Calculated properties

Formula  Symmetry  System  observed  Functional  Remark  Result
As8Te3  R-3m  biaxially strained by -4.5% in the (0001) plane  -  r2SCAN+D3(BJ)  -  lattice strain perpendicular to the (0001) planes 7.880 %
silver gallium selenide (AgGaSe2)  P-4m2  -  -  optB86b-vdW  -  G_VRH 15.61 GPa; Young's modulus E in the Hill approximation 42.81 GPa; elastic tensor component C11 82.69 GPa; elastic tensor component C12 30.08 GPa; elastic tensor component C13 49.37 GPa; elastic tensor component C33 81.61 GPa
ZnGaF5  Immm  -1.5% uniaxial strain along [100]  -  HSE  -  volume per atom 13 Å³ per atom
SnSSe  I212121  -  -  PET-OMAD-S (machine-learned potential)  -  formation enthalpy -0.3 eV/atom
alpha-carbon tetrafluoride  -  -  a = 8.435, b = 4.32, c = 8.48 Å (diffraction, on the paper's own axes)  HSE06+D3  -  unit-cell parameter a 8.475 Å; lattice parameter b 4.284 Å; cell length c 8.363 Å; ρ_calc 2.212 g/cm³; nearest-neighbor distance averaged over all atoms 1.325 Å; conventional-cell β 119.5 °
CdZn3SnO6  R3m  -  -  GGA-PBEsol  -  volume per atom 13 Å³ per atom
Mg2AgAlSe4  I-42m  -  -  HSE  -  theoretical minimum direct energy gap 2.925 eV; hole effective mass mh* harmonically averaged over directions 1.510 mₑ
Ca3Sc3Sn2TaO14  P321  -  -  r²SCAN  -  formation enthalpy -3.0 eV/atom
CdZn4Se5  I-4m2  -  Cd0.2Zn0.8Se (alloy, zincblende, F-43m): band gap 2.37 eV (film, 300 K, spectroscopic ellipsometry)  HSE  -  theoretical minimum direct energy gap 2.104 eV
C18H16N2O4  P-1  -  -  r²SCAN  doubtful  conduction-band effective mass 3.13 mₑ
SrGaTaO5  C2/c  +1.5% uniaxial strain along [010], other dimensions held  -  HSE  -  theoretical E_gap 5.1 eV
C6H8N8S8  C2/m  3 GPa  -  HSE06+D3(BJ)  -  theoretical E_gap 0.0 eV
HgPb3Se2Te2  R3m  -  -  GGA-PBEsol  -  theoretical E_gap 0.2 eV
SrMgAl4  P6/mmm  in the SrMgGa4 lattice  -  DFT-LDA  -  density of states within about 0.2 eV of the Fermi energy 0.402 states/eV per atom
Sc6BC  P2/m  biaxially strained by +1.6% in the (001) plane  -  GGA-PBEsol  -  density of states within about 0.2 eV of the Fermi energy 1.228 states/eV per atom; E(ε) − E(0) 4.547 meV per atom; mean in-plane stress (negative in compression) 2.434 GPa
PtTaF6  C2/m  biaxially strained by -3.6% in the (100) plane  -  TASK  -  density of states within about 0.2 eV of the Fermi energy 0.505 states/eV per atom
Cd2HfTiO6  R3  under uniaxial strain of +1.5% in the [0001] direction  -  PET-OMat-S (machine-learned potential)  -  E(ε) − E(0) 1.283 meV per atom; tension-positive uniaxial stress 2.104 GPa
Ti2InTe4  P2/m  -  -  r²SCAN  -  formation enthalpy -0.7 eV/atom
KFeO3  R-3  -  -  TASK  -  maximum atom-resolved spin moment 2.780 μ_B
DyCuPb  P4/nmm  -  -  HSE  doubtful: the cells may be in different spin or electronic states, so their differences needn't come from the stated change  magnetization M 1.7 Bohr magnetons per atom
YCuO3  R-3c  -  -  WC  -  volume per atom 11 Å³ per atom
HfTiPtS6  P3m1  -  -  rev-vdW-DF2  -  volume per atom 20 Å³ per atom
Ta3Pb  I-42m  -  -  AM05  -  density of states within about 0.4 eV of the Fermi energy 0.596 states/eV per atom
LiOsI6  R-3m  1 GPa  -  GGA-PBEsol  -  theoretical E_gap 0.0 eV
Pb3TaZr2O9  P-3m1  in the Pb3TaTi2O9 lattice  -  GGA-PBEsol  -  density of states within about 0.4 eV of the Fermi energy 0.280 states/eV per atom
Mn2MoS4Se2  P3m1  -  -  r2SCAN+rVV10  -  density of states within about 0.2 eV of the Fermi energy 0.250 states/eV per atom; spin polarization near the Fermi level 90.77 %; maximum atom-resolved spin moment 3.376 μ_B
TiTaMoIr  F-43m  -  -  r²SCAN  -  theoretical E_gap 0.0 eV
Sc3Sb2Te  P-3m1  -  -  AM05  -  density of states within about 0.2 eV of the Fermi energy 0.387 states/eV per atom
Rb4KNaLi2Te4  I-42m  -  -  GGA-PBEsol  -  ρ_calc 3.567 g/cm³; nearest-neighbor distance averaged over all atoms 3.259 Å; unit-cell parameter a 7.238 Å; cell length c 16.49 Å; ⟨dNN⟩ (K site, 4-fold coordination) 3.198 Å
WAlSe4  C2/m  -  -  r²SCAN  doubtful: two programs disagree under PBEsol  n(589 nm) 3.010
barium digermanide (BaGe2)  P6/mmm  -  -  r²SCAN  -  density of states within about 0.2 eV of the Fermi energy 0.484 states/eV per atom
quaternary Heusler CrFeCoGe  -  -  -  r2SCAN+rVV10  -  density of states within about 0.2 eV of the Fermi energy 0.504 states/eV per atom; average electron speed at the Fermi level 1.941 10⁵ m/s; spin polarization near the Fermi level 93.67 %; G_VRH 74.31 GPa; Young's modulus E in the Hill approximation 200.1 GPa; elastic tensor component C11 249.1 GPa